Computed values

Calculations on trigonal CsNaNbBr6 in P-31c, no. 163 with HSE06 yield a sizes of the largest moments within atomic spheres (Nb) of 0.70 μB.
With HSE06, we obtain for cubic Li2NiGe3O8 in P4332, no. 212 a sizes of the largest moments within atomic spheres (Ni) of 1.70 μB.
With HSE06, we obtain for rhombohedral Bi25FeO39 in R3, no. 146 a sizes of the largest moments within atomic spheres (Fe) of 3.80 μB and a sizes of the largest moments within atomic spheres (O) of 0.17 μB.
Calculations on trigonal CsRb3Os2O8 in P-3m1, no. 164 with HSE06 yield a sizes of the largest moments within atomic spheres (Os) of 0.70 μB and a sizes of the largest moments within atomic spheres (O) of 0.17 μB.
Calculations on monoclinic LiSrMnCl6 in C2, no. 5 with HSE06 yield a sizes of the largest moments within atomic spheres (Mn) of 3.76 μB.
Calculations on TaNiTe2 in P3m1 with HSE06 yield a sizes of the largest moments within atomic spheres (Ta) of 0.40 μB.
Calculations on AmVSi2O7 in C2 with HSE06 yield a sizes of the largest moments within atomic spheres (Am) of 5.39 μB and a sizes of the largest moments within atomic spheres (V) of 1.55 μB.
With HSE06, we obtain for orthorhombic Co2NiGe2 in Pmma, no. 51 a sizes of the largest moments within atomic spheres (Co) of 1.30 μB and a sizes of the largest moments within atomic spheres (Ni) of 0.41 μB.
With HSE06, we obtain for rhombohedral ZrTi4Te8 in R-3m, no. 166 a sizes of the largest moments within atomic spheres (Ti) of 0.86 μB.
Calculations on monoclinic KNaRuO4 in P21/m, no. 11 with HSE06 yield a sizes of the largest moments within atomic spheres (Ru) of 0.82 μB and a sizes of the largest moments within atomic spheres (O) of 0.18 μB.
With HSE06, we obtain for triclinic BaTi12Se16 in P-1, no. 2 a sizes of the largest moments within atomic spheres (Ti) of 1.04 μB.
With HSE06, we obtain for trigonal KInUCl6 in P-31c, no. 163 a sizes of the largest moments within atomic spheres (U) of 1.88 μB.
With HSE06, we obtain for orthorhombic Ce2GaNbN5 in Cmc21, no. 36 a sizes of the largest moments within atomic spheres (Ce) of 0.73 μB.
With HSE06, we obtain for monoclinic AgMn(PO4)2 in C2/m, no. 12 a sizes of the largest moments within atomic spheres (Mn) of 2.60 μB and a sizes of the largest moments within atomic spheres (Ag) of 0.55 μB.
With HSE06, we obtain for monoclinic MgV3O8 in C2/c, no. 15 a sizes of the largest moments within atomic spheres (V) of 0.71 μB and a sizes of the largest moments within atomic spheres (O) of 0.10 μB.
With HSE06, we obtain for monoclinic C2H9MnNO7P2 in Cc, no. 9 a sizes of the largest moments within atomic spheres (Mn) of 4.25 μB.
With HSE06, we obtain for Sr7CaMn4Fe4O24 in R3m a sizes of the largest moments within atomic spheres (Fe) of 3.57 μB and a sizes of the largest moments within atomic spheres (Mn) of 2.77 μB.
With HSE06, we obtain for monoclinic MnCrF4 in P21/c, no. 14 a sizes of the largest moments within atomic spheres (Mn) of 4.23 μB and a sizes of the largest moments within atomic spheres (Cr) of 3.10 μB.
Calculations on monoclinic La2CuIrO6 in C2/m, no. 12 with HSE06 yield a sizes of the largest moments within atomic spheres (Cu) of 0.74 μB, a sizes of the largest moments within atomic spheres (Ir) of 0.54 μB and a sizes of the largest moments within atomic spheres (O) of 0.12 μB. In the lab, La2CuIrO6 (triclinic double perovskite, P-1) shows an ordered moment of 0.69 μB (for Cu, 1.6 K, neutron powder diffraction) and an ordered moment of 0.45 μB (for Ir, 1.6 K, neutron powder diffraction).
Calculations on monoclinic Cs2Mg3VF12 in C2/m, no. 12 with HSE06 yield a sizes of the largest moments within atomic spheres (V) of 0.78 μB.
With HSE06, we obtain for monoclinic WBr2Cl2 in C2/m, no. 12 a sizes of the largest moments within atomic spheres (W) of 1.15 μB.
With HSE06, we obtain for triclinic Bi6FeNb3O18 in P1, no. 1 a sizes of the largest moments within atomic spheres (Fe) of 3.92 μB and a sizes of the largest moments within atomic spheres (O) of 0.19 μB.
Calculations on tetragonal SrMg14NiO16 in P4/mmm, no. 123 with HSE06 yield a sizes of the largest moments within atomic spheres (Ni) of 1.70 μB.
Calculations on Mg6NiCrO8 in P4/mmm with HSE06 yield a sizes of the largest moments within atomic spheres (Cr) of 3.04 μB, a sizes of the largest moments within atomic spheres (Ni) of 1.56 μB and a sizes of the largest moments within atomic spheres (O) of 0.10 μB.
Calculations on CsCeCo2F8 in R-3 with HSE06 yield a sizes of the largest moments within atomic spheres (Co) of 2.54 μB and a sizes of the largest moments within atomic spheres (Ce) of 0.95 μB.
With HSE06, we obtain for triclinic Li3NiAl2O6 in P-1, no. 2 a sizes of the largest moments within atomic spheres (Ni) of 0.88 μB and a sizes of the largest moments within atomic spheres (O) of 0.11 μB.
With HSE06, we obtain for orthorhombic Rb2KMnO4 in Imm2, no. 44 a sizes of the largest moments within atomic spheres (Mn) of 1.57 μB.
Calculations on tetragonal Cs2UOI5 in I4mm, no. 107 with HSE06 yield a sizes of the largest moments within atomic spheres (U) of 0.79 μB.
Calculations on ScTi2VO6 in P1 with HSE06 yield a sizes of the largest moments within atomic spheres (V) of 2.10 μB and a sizes of the largest moments within atomic spheres (Ti) of 0.65 μB.
With HSE06, we obtain for tetragonal LiSrWF8 in I-4, no. 82 a sizes of the largest moments within atomic spheres (W) of 0.50 μB.
With HSE06, we obtain for cubic CsUO3 in Pm-3m, no. 221 a sizes of the largest moments within atomic spheres (U) of 0.93 μB.
With HSE06, we obtain for monoclinic Mn2AsPO7 in Cm, no. 8 a sizes of the largest moments within atomic spheres (Mn) of 4.22 μB.